Simulation summary

| compound | space group | theory | remark | result | lab value |
|---|---|---|---|---|---|
| C8H16O4 | I4 | HSE06 | - | computed direct gap Eg^dir 8.21 eV; bandgap calculated with spin–orbit coupling (SOC) 8.10 eV | - |
| CeLa2Na3S6 | C2/m | HSE06 | - | computed direct gap Eg^dir 2.91 eV | - |
| HoS6Sb2Tl3 | C2/m | r2SCAN+rVV10 | 4f levels left out | computed direct gap Eg^dir 1.07 eV; bandgap calculated with spin–orbit coupling (SOC) 0.90 eV; computed direct gap Eg,dir with spin-orbit coupling included 0.95 eV | - |
| Cu2NaNbS4 | Ama2 | HSE06 | - | computed direct gap Eg^dir 2.72 eV; bandgap calculated with spin–orbit coupling (SOC) 2.69 eV | - |
| Nd2PrSe6Tl3 | C2/m | HSE06 | 4f levels left out | computed direct gap Eg^dir 2.41 eV; bandgap calculated with spin–orbit coupling (SOC) 1.62 eV; computed direct gap Eg,dir with spin-orbit coupling included 2.24 eV | - |
| FFrHO3P | P-1 | r²SCAN | - | computed direct gap Eg^dir 5.70 eV; bandgap calculated with spin–orbit coupling (SOC) 5.69 eV; computed direct gap Eg,dir with spin-orbit coupling included 5.69 eV | - |
| BaGeLi2S4 | I-42m | r²SCAN | - | computed direct gap Eg^dir 2.58 eV | band gap 3.66 eV (powder) |
| BeSb2 | C2/c | HSE06 | - | computed direct gap Eg^dir 0.71 eV; bandgap calculated with spin–orbit coupling (SOC) 0.40 eV; computed direct gap Eg,dir with spin-orbit coupling included 0.51 eV | - |
| F11Hf2Sn | Ibam | HSE06 | - | computed direct gap Eg^dir 1.63 eV; bandgap calculated with spin–orbit coupling (SOC) 1.58 eV | - |
| TaVO5 | Pnma | HSE06 | - | computed direct gap Eg^dir 3.58 eV; bandgap calculated with spin–orbit coupling (SOC) 3.54 eV; computed direct gap Eg,dir with spin-orbit coupling included 3.57 eV | - |
| CsIO3 | R3m | HSE06 | - | computed direct gap Eg^dir 4.30 eV; bandgap calculated with spin–orbit coupling (SOC) 4.10 eV; computed direct gap Eg,dir with spin-orbit coupling included 4.10 eV | band gap 4.2 eV (powder) |
| Ba3Te2S | Immm | r2SCAN+rVV10 | - | computed direct gap Eg^dir 2.15 eV; bandgap calculated with spin–orbit coupling (SOC) 1.67 eV | - |
| CsRbSnS3 | C2/m | HSE06 | - | computed direct gap Eg^dir 3.48 eV; bandgap calculated with spin–orbit coupling (SOC) 3.48 eV; computed direct gap Eg,dir with spin-orbit coupling included 3.48 eV | - |
| AsCs4F | C2/c | HSE06 | - | computed direct gap Eg^dir 0.44 eV; bandgap calculated with spin–orbit coupling (SOC) 0.40 eV; computed direct gap Eg,dir with spin-orbit coupling included 0.42 eV | - |
| Na5CeSe4 | Immm | HSE06 | - | computed direct gap Eg^dir 2.93 eV | - |
| lead selenite | P2_1/c | HSE06 | - | computed direct gap Eg^dir 4.65 eV; bandgap calculated with spin–orbit coupling (SOC) 4.17 eV; computed direct gap Eg,dir with spin-orbit coupling included 4.30 eV | PbSeO3 (P21/m): band gap 3.17 eV |
| BiCaIMg | R-3m | r2SCAN+rVV10 | - | computed direct gap Eg^dir 2.06 eV; bandgap calculated with spin–orbit coupling (SOC) 1.13 eV | - |
| CuF6RbRu | C2/c | HSE06 | - | computed direct gap Eg^dir 2.43 eV | - |
| F2K3Np2O5 | I4/mmm | r²SCAN | - | computed direct gap Eg^dir 0.80 eV; bandgap calculated with spin–orbit coupling (SOC) 0.65 eV | - |
| Mg3Hf2TiN6 | C2/m | r²SCAN | - | computed direct gap Eg^dir 1.24 eV; bandgap calculated with spin–orbit coupling (SOC) 1.07 eV | - |
| Dy2GeN5Ta | Cmc2_1 | HSE06 | 4f levels left out | computed direct gap Eg^dir 1.40 eV; bandgap calculated with spin–orbit coupling (SOC) 1.08 eV; computed direct gap Eg,dir with spin-orbit coupling included 1.38 eV | - |
| Cd2F6Ni | P4_2/mnm | r2SCAN+U | - | computed direct gap Eg^dir 3.47 eV | - |
| O8P2RuSr | C2/m | HSE06 | - | computed direct gap Eg^dir 2.39 eV | - |
| Pb2O(SO4) | C2/m | HSE06 | - | computed direct gap Eg^dir 4.50 eV; bandgap calculated with spin–orbit coupling (SOC) 4.16 eV; computed direct gap Eg,dir with spin-orbit coupling included 4.32 eV | - |